Mn3O4 (#57) by r2SCAN -> largest atomic magnetic moment 4.13 μ_B, μ_0M_s 0.00 T, E(lowest non-FM order) − E(FM) -60 meV per magnetic atom; vs measured: Mn3O4 (body-centred tetragonal, I41/amd): saturation magnetisation = 0.274 T (0 K); Mn3O4 (hausmannite, I41/amd): ordered moment = 3.05 μB (for Mn, 29 K, octahedral B site)
double perovskite Ba2YbTaO6 by r2SCAN (remark: the magnetic order is undecided) -> largest atomic magnetic moment 0.94 μ_B, μ_0M_s 0.08 T, E(lowest non-FM order) − E(FM) 0.0 meV per magnetic atom
Fe3Sn4(112) (#12) by r2SCAN -> WF 4.32 eV
CaPbTe2 (R-3m), light: 638, lifetime: 1, gap: HSE06, bands: semilocal by HSE06, with r2SCAN's spin-orbit correction -> calculated band gap Eg in the photovoltaic cell 1.11 eV
ErPSe4 (I41/acd) by r2SCAN -> incompressibility 41 GPa
AlSb (#216) by the relaxation of a second structure type (r2SCAN+rVV10) -> calculated Kohn–Sham gap of the NaCl-type polymorph relative to the original structure -1.44 eV, ΔV/V for the transformation to the NaCl-type structure -20.3 %
ZrRhBi (#216) by r2SCAN -> cell volume per atom 21.9 Å³ per atom
sillenite-type Bi12GeO20 by r2SCAN -> crystallographic density Dx 9.10 g/cm^3, formation energy ΔEcp relative to the most competing phases -19 meV/atom, cohesive energy Ec 4.03 eV/atom; vs measured: density = 9.22 g/cm³
Y2PtZn(20-1) (#11) by r2SCAN -> surface energy 1.14 J m⁻²
CePdSn (Pnma) by r2SCAN -> largest atomic magnetic moment 0.97 μ_B, μ_0M_s 0.00 T, magnitude of the spin polarisation of the Fermi-level density of states 0.00 %, E(lowest non-FM order) − E(FM) -5 meV per magnetic atom
YIrSn (#62) by r2SCAN -> net magnetic moment μ 0.00 μ_B/atom
PdRhO2 (R-3m), (10-11) surface by r2SCAN -> surface energy 1.57 J m⁻²
Zn4BeS5 (#82) by r2SCAN+rVV10 -> cell volume per atom 18.2 Å³ per atom
LiCl (P63mc) by HSE06 -> calculated Eg^dir 7.41 eV; vs measured: LiCl (rock salt, Fm-3m): band gap = 9.4 eV (mostly low-temperature values)
BaSn2Cl6 (P-31m) by AFQMC on cohesion (with the RPA's size correction) -> auxiliary-field QMC cohesive energy E_coh 3.59 eV/atom, relative correlation contribution to the cohesive energy 34.4 %
CuHg2AlS4(001) (#121) by r2SCAN -> surface energy 0.31 J m⁻²
rock-salt ThN (#225) by r2SCAN -> ΔEf -1.73 eV/atom; vs measured: formation enthalpy = -90.6 kcal/mol, or -1.96 eV/atom (298 K, derived using literature Th3N4 formation enthalpy and assumed heat capacity change, N2 equilibrium pressure)
Mg2AgIn8 (#123) by r2SCAN -> cell volume per atom 24.4 Å³ per atom
Cd4MnTe5 (#119) by r2SCAN+rVV10 -> net magnetic moment μ 0.00 μ_B/atom
Y2O2(O2) (#12) by evGW0 -> calculated band gap 6.83 eV
β-GaO(OH) by G0W0 with spin-orbit coupling -> calculated band gap 5.96 eV; vs measured: GaO(OH) (Pnma): band gap = 4.9 eV (nanostructure, UV-vis absorption)
Hf2MoIr (#225) by r2SCAN -> shear modulus 88 GPa, E-modulus 230 GPa
Cr3PdN (#115) by r2SCAN -> ΔEf -0.38 eV/atom
Zn2VO4 (#91) by r2SCAN -> incompressibility 180 GPa
Sr3Ru2O7 (I4/mmm) by r2SCAN -> crystallographic density Dx 6.08 g/cm^3, formation energy ΔEcp relative to the most competing phases 6 meV/atom, cohesive energy Ec 5.38 eV/atom, N(EF) 0.18 per eV per atom
Sr4Bi3 (#220) by r2SCAN -> shear modulus 16 GPa, E-modulus 40 GPa
CsCl-type ScAl by r2SCAN -> ΔEf -0.47 eV/atom
Cd2Sn2As3P(310) (#5) by r2SCAN+rVV10 -> surface energy 0.76 J m⁻²
ScMn2Ga5 (I4/mmm) by r2SCAN -> incompressibility 88 GPa
RbLiPbO3 (#63) by DD-r2SCANH with spin-orbit coupling -> DD-r2SCANH minimum direct gap minus fundamental gap 0.00 eV
Mn2Pd3 (I4/mmm) by r2SCAN with spin-orbit coupling, self-consistent -> MCA constant K from self-consistent r2SCAN calculations -0.722 MJ/m³, self-consistent r2SCAN magnetic anisotropy energy per magnetic atom -0.166 meV
Mn3Fe2 (#166) by r2SCAN (remark: the magnetic order is undecided) -> net magnetic moment μ 0.00 μ_B/atom